First-principles data

AlYN2 [Pna21, no. 33] / HSE06 / theoretical bandgap energy 3.51 eV
RbCsS [P4/nmm, no. 129] / HSE06 / theoretical bandgap energy 3.16 eV
OsBaK2O6 [P21/c, no. 14], no spin / r2SCAN / theoretical bandgap energy 1.41 eV
SnCa17Sr9O27 [R3m, no. 160] / G0W0 with spin-orbit coupling / theoretical bandgap energy 4.01 eV
BiAsTe3 [P21/m, no. 11] / r²SCAN+rVV10 / theoretical bandgap energy 0.66 eV
MgHg2Cd2Te5 [I-4m2] / r²SCANh / theoretical bandgap energy 1.09 eV
RhAsS [P213, no. 198] / r2SCAN / theoretical bandgap energy 1.41 eV; vs experiment: RhAsS (phase not stated): band gap 1.2 eV
V2O5 [Pnma, no. 62] / DD-r²SCANH / theoretical bandgap energy 4.16 eV; vs experiment: V2O5 (orthorhombic layered (Pmmn)): optical gap 2.3 eV (single crystal, 300 K, transmission EELS)